C6H12N2O5 (C2/c): calculated and measured properties

Volume: lab: 8.88 Å³/atom (294 K, diffraction) | calculated: r2SCAN+rVV10 8.11 Å³/atom